First-principles data

Formula & Symmetry & Functional & Remark & Result & observed \\
\hline
NaCaB5O6(OH)6·5H2O & P-1 & PBE0 & - & elastic constant C33 61.9 GPa; elastic constant C44 16.8 GPa; elastic constant C66 12.4 GPa & - \\
GdIn$_3$ & Pm$\bar{3}$m & r2SCAN0 & - & volume 24.8 Å³ per atom & - \\
half-Heusler ZrCoSb & F-43m & r2SCAN & - & longitudinal speed of sound 5.67 km/s & longitudinal speed of sound 5.488 km/s (half-Heusler, ceramic) \\
Ru$_2$MnGe & Fm$\bar{3}$m & r2SCAN0 & - & lattice constant a 5.965 Å & a = 5.985 Å (L21, 298 K) \\
fcc Sr & - & revPBE+D3 & - & isotropic shear modulus 6.81 GPa; isotropic Young's modulus 17.1 GPa; isotropic Poisson's ratio 0.252; elastic constant C11 14.0 GPa; elastic constant C12 10.2 GPa; elastic constant C13 10.2 GPa & shear modulus 6.03 GPa (α (A1), 298 K), Young's modulus 15.69 GPa (polycrystal, 298 K), Poisson's ratio 0.28 (fcc, polycrystal), C11 17 GPa (from measured phonon spectra), C12 12.04 GPa (from measured phonon spectra) \\
WCl$_4$ & C2/m & optB86b-vdW & - & computed band gap 0.16 eV & - \\
SnNb$_2$O$_6$ & C2/c & B3LYP & - & computed band gap 3.28 eV & band gap 2.4 eV \\
Cs2SnI6 & Fm-3m & HSE06+D3 & the highest polar mode's & TO phonon at Γ 171 cm⁻¹ & - \\
rocksalt KF & - & r2SCAN+D4 & - & isotropic shear modulus 18.4 GPa; isotropic Young's modulus 47.2 GPa; isotropic Poisson's ratio 0.283; elastic constant C11 79.8 GPa; elastic constant C12 14.3 GPa; elastic constant C13 14.3 GPa & shear modulus 16 GPa, Young's modulus 41 GPa, Poisson's ratio 0.28, C11 64.9 GPa (single crystal, 300 K), C12 14.6 GPa (NaCl type, single crystal, 298 K) \\
berndtite (SnS$_2$) & P$\bar{3}$m1 & PBEsol & without LO-TO splitting & highest zone-center phonon frequency 339 cm⁻¹ & highest zone-centre phonon 339 cm⁻¹ (single crystal, room-temperature far-infrared reflectivity) \\
Ti$_4$Ni$_2$O & Fd$\bar{3}$m & BLYP & - & bulk modulus 156 GPa & - \\
chalcopyrite CdGeP$_2$ & I$\bar{4}$2d & r2SCAN-L & - & volume 22.6 Å³ per atom & volume 22.15 Å³/atom (diffraction) \\